| crystal | symmetry | case | theory | remark | result | expt. |
|---|---|---|---|---|---|---|
| LaSi2NbO8 | I-4m2 | biaxially strained by +2.25% in the (001) plane | PET-OMat-S (machine-learned potential) | - | volume 12.6 Å³ per atom | - |
| AlB3N4 | P-6m2 | - | GW (G0W0 from PBE) | - | calculated direct band gap 4.790 eV | - |
| LaScAl2O6 | I-42m | - | AM05 | - | directional harmonic mean hole mass ⟨1/mh*⟩⁻¹ 1.039 mₑ | - |
| SrCaCu2Se4 | P4/mmm | -2.25% biaxial strain in the (100) plane | GGA-PBE | - | volume 23.7 Å³ per atom | - |
| HfMoO5 | Pmn21 | - | GGA-PBE | - | volume 14.6 Å³ per atom | - |
| Ti2CuAl3 | Cm | biaxially strained by -0.75% in the (010) plane | EAM (force field) | - | volume 16.2 Å³ per atom | - |
| AuAlPt2F12 | P-1 | - | HSE | - | calculated band-gap energy 2.01 eV | - |
| As4Se3S3 | - | nanosheet, uniaxial strain of +2% parallel to the shortest primitive vector, no Poisson relaxation | HSE | - | calculated band-gap energy 2.93 eV | - |
| zuktamrurite (FeP2) | - | biaxially strained by +1.5% in the (001) plane | GGA-PBEsol | - | maximum distance from Fe to its first-shell neighbors 2.249 Å; εzz (z normal to the (001) plane) -0.649 % | - |
| HfSiTe | P4/nmm | +3% uniaxial strain along [110] | PBE+D3(BJ) | doubtful | mean density of states in a window of roughly ±0.2 eV centred on EF 0.127 states/eV per atom | - |
| Fe3Co2Mn | P-3m1 | biaxially strained by +1% in the (10-10) plane | DFT-LDA | - | net spin moment 2.06 μ_B/atom | - |
| hcp Al | P63/mmc | -1% biaxial strain in the (0001) plane | EAM (force field) | - | strain energy per atom 1.602 meV atom⁻¹; average in-plane stress (σxx + σyy)/2 (tensile > 0) -1.537 GPa | - |
| Fe4Ni3 | Immm | biaxially strained by -2.4% in the (001) plane | SevenNet-l3i5 (machine-learned potential) | - | volume 11.1 Å³ per atom | - |
| AlCl3 | C2/m | uniaxially strained by +1% along [010] | PBE+D3(BJ) | - | maximum distance from Cl to its first-shell neighbors 2.336 Å; average strain perpendicular to the loading direction -0.184 % | - |
| HfZrTiSiO8 | I-4m2 | biaxially strained by +2% in the (110) plane | GGA-PBE | - | directional harmonic mean hole mass ⟨1/mh*⟩⁻¹ 4.042 mₑ; strain energy per atom 7.871 meV atom⁻¹; average in-plane stress (σxx + σyy)/2 (tensile > 0) 5.453 GPa | - |
| beta-Ti3Au | - | - | rVV10 | - | volume 16.9 Å³ per atom | volume = 16.54 Å³/atom (diffraction) |
| Ir4SiGe3 | R3 | - | GGA-PBEsol | - | Voigt–Reuss–Hill shear modulus 65.38 GPa; E_VRH 179.8 GPa; single-crystal elastic constant C11 316.1 GPa; single-crystal elastic constant C12 195.0 GPa; single-crystal elastic constant C13 199.0 GPa; single-crystal elastic constant C33 337.1 GPa | - |
| Li2BiNbO6 | R-3 | - | GGA-PBEsol | - | min. optical phonon freq. at Γ (imag. as negative) 123.6 cm⁻¹ | - |
| LaYO3 | P3m1 | +1.5% [0001] uniaxial strain, lateral dimensions fixed | GGA-PBEsol | - | min. optical phonon freq. at Γ (imag. as negative) 115.8 cm⁻¹ | - |
| InGa3O6 | R3 | - | HSE06@PBE | - | calculated direct band gap 3.884 eV | In0.5Ga1.5O3 (alloy, monoclinic beta-Ga2O3 type (dominant), C2/m): band gap = 4.55 eV (film) |
| InNO4 | P3_221 | - | GGA-PBE | - | volume 10.4 Å³ per atom | - |
| GeSiO4 | I-4 | - | optB88-vdW | - | electron band mass 0.58 mₑ | - |
| L12 Ni3Ge | Pm-3m | - | GGA-PBE | - | mean Fermi speed 1.579 10⁵ m/s; Voigt–Reuss–Hill shear modulus 85.97 GPa; E_VRH 224.0 GPa; single-crystal elastic constant C11 273.7 GPa; single-crystal elastic constant C12 146.7 GPa; single-crystal elastic constant C44 105.3 GPa | C11 = 263 GPa (L12), C12 = 143 GPa (L12), C44 = 103 GPa (single crystal) |
| HfGe5N8 | I-4 | - | r²SCAN | - | calculated band-gap energy 1.88 eV | - |
| CaCo2O4 | Fd-3m | - | r²SCAN | - | formation energy per atom -1.82 eV per atom | - |
| CuTlO2 | P6_3/mmc | - | GGA-PBEsol | doubtful | mean density of states in a window of roughly ±0.2 eV centred on EF 0.285 states/eV per atom | - |
| ScRe2SiC | Cmcm | on the lattice of YRe2SiC | GGA-PBEsol | - | calculated band-gap energy 0.00 eV | - |
| V4CoB2Ge | I4/mcm | - | GGA-PBE | - | formation energy per atom -0.50 eV per atom | - |
| zincblende FeN | F-43m | uniaxially strained by -0.8% along [110] | GGA-PBEsol | - | min. optical phonon freq. at Γ (imag. as negative) 649.7 cm⁻¹ | - |
| IrCoNiAl | F-43m | - | GGA-PBE | - | net spin moment 0.56 μ_B/atom | - |
| orthorhombic CsPbBr3 | - | +2.4% biaxial (001) strain at constant perpendicular cell length | PBE0 | - | calculated direct band gap 4.538 eV | - |
| V3RuCo2Si3 | Imm2 | biaxially strained by +2.4% in the (001) plane | GGA-PBEsol | - | maximum distance from Ru to its first-shell neighbors 2.523 Å; εzz (z normal to the (001) plane) -2.188 % | - |